Within DFT (PBEsol), the (010) surface of InGa3P4 (Cm) (3.9 Å film) is found to have an electron affinity of 3.77 eV.
The (11-20) surface of CdZn2SSe2 (P3m1) (4.0 Å film) was studied in DFT (PBEsol), where its electron affinity equals 3.58 eV.
An atomically thin sheet of alpha-platinum dioxide (P-3m1) (1 layer) was studied in r2SCAN+D3(BJ), where its electron affinity equals 5.30 eV.
Within DFT (PBE), an atomically thin sheet of monoclinic W2Se3Te (C2/m) (1 layer) (remark: doubtful) is found to have an electron affinity of 3.28 eV.
The (11-20) surface of MgZnO2 (R3m) (8.1 Å film) was studied in HSE03, where its electron affinity equals 3.18 eV.
Within DFT-LDA, a (100) slab of tetragonal KAlF4 (potassium tetrafluoroaluminate) (I-4m2) (18.3 Å film) is found to have an electron affinity of 3.41 eV.
A (10-10) slab of hexagonal AlInO3 (P63/mmc) (11.3 Å film) was studied in r2SCAN meta-GGA, where its electron affinity equals 3.84 eV.
Within DFT (PBEsol), the (010) surface of HfSnO4 (Cmmm) (10.4 Å film) is found to have an electron affinity of 5.86 eV.
Within vdW-DF-cx, the (001) surface of Cs2CdF4 (I4/mmm) (22.3 Å film) is found to have an electron affinity of 1.73 eV.
Within r2SCAN meta-GGA, an atomically thin sheet of monoclinic CrPS4 (chromium thiophosphate) (C2/m) (1 layer) is found to have an electron affinity of 4.82 eV.
A (11-20) slab of hexagonal SrRbCO3F (P-6m2) (5.3 Å film) was studied in DFT (PBEsol), where its electron affinity equals 1.57 eV.
A (11-20) slab of trigonal PbGe3 (P3m1) (4.2 Å film) was studied in DFT (PBEsol), where its electron affinity equals 4.30 eV.
Within DFT (PBE), a sheet of 1T-HfSe2 (P-3m1) (3 layers) is found to have an electron affinity of 5.05 eV.
Within r2SCAN meta-GGA, an atomically thin sheet of ScBi2SbSe2Te4 (remark: doubtful) is found to have an electron affinity of 4.56 eV.
A (110) slab of zinc-blende ZnS (13.3 Å film) was studied in PBE0@PBE, where its electron affinity equals 2.95 eV. When it is measured, the electron affinity is 3.8 eV ((110) face, photoemission ionisation energy minus band gap).
Within DFT (PBE), a sheet of WSeTe (remark: doubtful) is found to have an electron affinity of 3.24 eV.
A (110) slab of monoclinic Sn3Cd2O8 (C2/m) (10.9 Å film) was studied in DFT (PBE), where its electron affinity equals 5.79 eV.
Within HSE06@PBE, an atomically thin sheet of PtPdTeSeS2 (remark: doubtful) is found to have an electron affinity of 3.67 eV.
A (010) slab of orthorhombic SnPb4S5 (Immm) (8.7 Å film) was studied in r2SCAN meta-GGA, where its electron affinity equals 3.36 eV.
A neutral vacant oxygen site in a sheet of CaH2O2 (35-atom cell) was studied in DFT (PBE) (remark: doubtful), where its electron affinity equals 1.42 eV.
A (11-20) slab of rhombohedral Hg2Cd3S4Se (R3m) (6.4 Å film) was studied in PBEsol+D3, where its electron affinity equals 4.08 eV.
Within DFT-LDA, a sheet of 3R-MoS2 (R3m) (3 layers) (remark: doubtful) is found to have an electron affinity of 4.46 eV. In experiments on MoS2 (P63/mmc), the electron affinity is 4 eV.
Within HSE06 hybrid DFT, a (001) slab of cassiterite (tin dioxide) (9.7 Å film) is found to have an electron affinity of 5.78 eV. In the lab, SnO2 (P42/mnm) shows an electron affinity of 4.9 eV.
Within WC, a (100) slab of orthorhombic Ag2Se (silver selenide) (Cmcm) (9.0 Å film) is found to have an electron affinity of 4.66 eV.
An atomically thin sheet of AlBP2 was studied in revPBE+D3(BJ), where its electron affinity equals 3.48 eV.
A (110) slab of cubic aluminum phosphide (3.9 Å film) was studied in DFT-LDA, where its electron affinity equals 4.01 eV.
Within r2SCAN meta-GGA, a sheet of Ge2SSe3 (remark: doubtful) is found to have an electron affinity of 5.67 eV.
Within r2SCAN0, the (110) surface of chalcopyrite CuAlSe2 (I-42d) (4.0 Å film) is found to have an electron affinity of 2.63 eV.
Within DFT (PBE), a (010) slab of monoclinic TaBiBa2O6 (9.1 Å film) is found to have an electron affinity of 3.46 eV.
A neutral vacant tellurium site (next to 1 Bi and 2 Sb) in a sheet of InBi2SbTe6 (20-atom cell) was studied in PBE0@PBE (remark: doubtful), where its electron affinity equals 3.99 eV.
Within DFT (PBEsol), a (11-20) slab of trigonal Y3Si2I (P-3m1) (4.1 Å film) is found to have an electron affinity of 3.36 eV.
A (010) slab of monoclinic ZnCd3Se2Te2 (Cm) (8.9 Å film) was studied in HSE06@PBE, where its electron affinity equals 3.89 eV.